- BaAlBO3F2 (#176), at 4 GPa: HSE06 hybrid DFT (remark: doubtful) m_h* (harmonic average over directions) 4.560 m0
- C14H14Cl2N2OZn (P-1): HSE06+D3 computed bandgap energy 2.8 eV
- Fe6CoNi5 (P2/m), at 9 GPa: PBEsol+DMFT maximum long-time d-shell magnetic moment in the paramagnetic phase 1.870 Bohr magnetons, max. d-shell μ_inst 2.389 Bohr magnetons
- Zr3Pt3Al2Ga (#38): DFT (PBEsol) a 3.604 angstrom, lattice parameter b 12.21 angstrom, c 7.109 angstrom, D_calc 10.43 g/cm3, average nearest-neighbor distance 2.664 angstrom
- LiAgAlInS4 (#82), [001], [100] shear strain component = +0.75%: DFT (PBEsol) CBM effective mass 0.26 m0
- FeCo3Ge (Cmcm): r2SCAN+rVV10 volume 11 A^3/atom
- C2H7N3O2 (#2), at 2 GPa: PET-OMat-S+D3(BJ) (machine-learned potential) volume 7 A^3/atom; vs experiment: C2H7N3O2 (P-1) at ambient pressure: volume = 7.98 Å³/atom (293 K, diffraction)
- Ba2MgCd4Al3 (#115): r2SCAN meta-GGA D_calc 5.178 g/cm3, average nearest-neighbor distance 2.979 angstrom, a 4.714 angstrom, c 11.97 angstrom, mean Mg-site bond distance (CN = 4) 2.868 angstrom
- MgSc3Ni2 (P4/mmm): PET-OMat-S (machine-learned potential) ΔE_f -0.4 eV/atom
- LiH3O2 (C2/m), +1.5% biaxial strain in the (001) plane: r2SCAN+D3(BJ) volume 7 A^3/atom; vs experiment: unstrained LiH3O2 (C2/m): volume = 7.59 Å³/atom (diffraction)
- Fe3CoMnNi (#99), (001) in-plane biaxial strain of -1.6%: rMS-RPBEl magnetic moment per atom 1.9 μB per atom
- LiNbIrAl (#111), (100) in-plane biaxial strain of +0.8%: HSE06 hybrid DFT volume 15 A^3/atom
- ScTaS4 (#10), (100) in-plane biaxial strain of +1.6%: rVV10 volume 22 A^3/atom
- GaAlPAs (Pmm2), at 1.5 GPa: M08-SO computed bandgap energy 3.5 eV
- gamma′-Co4N, +2% [001] uniaxial strain, lateral dimensions fixed: DFT (PBEsol) E_strain 5.308 meV/atom, uniaxial stress (tension positive) 8.376 GPa
- Sr4SbPBr2 (P21/m): PET-OMat-S (machine-learned potential) ΔE_f -1.6 eV/atom
- CuMoO4 (#125): vdW-DF2 DOS near E_F (about ±0.4 eV) 0.920 states/eV per atom, largest local spin magnetic moment μ_spin 0.001 Bohr magnetons
- Mg2CuInSe4 (#1), P1 site ordering, fraction of unlike pairs = 54%: MACE-MPA-0 (machine-learned potential) polycrystalline transverse sound velocity 1.925 km s⁻¹, Debye temperature Θ_D from the average sound velocity 216.5 K
- MnFe2PtPd2 (#12): DFT-LDA DOS near E_F (about ±0.2 eV) 0.811 states/eV per atom, spin polarization around the Fermi energy -22.63 %, largest local spin magnetic moment μ_spin 3.457 Bohr magnetons
- LaPtSbO6 (#149): r2SCAN meta-GGA D_calc 7.293 g/cm3, average nearest-neighbor distance 2.051 angstrom, a 5.279 angstrom, c 5.206 angstrom, mean Pt-site bond distance (CN = 6) 2.022 angstrom
- Rb2GeBr4 (#139): DFT (PBEsol) ΔE_f -1.4 eV/atom
- C3H5N3O8 (Cmc21): r2SCAN+D3(BJ) (remark: without LO-TO splitting) highest Γ-point phonon frequency 3177 cm⁻¹
- C5H6N2O5 (P-1): OFR2 (remark: doubtful: it includes the strain energy of another functional's geometry) ΔE_f -0.7 eV/atom
- B2 PuSe: DFT (PBEsol) D_calc 12.34 g/cm3, average nearest-neighbor distance 3.045 angstrom, a 3.516 angstrom, mean Se-site bond distance (CN = 8) 3.045 angstrom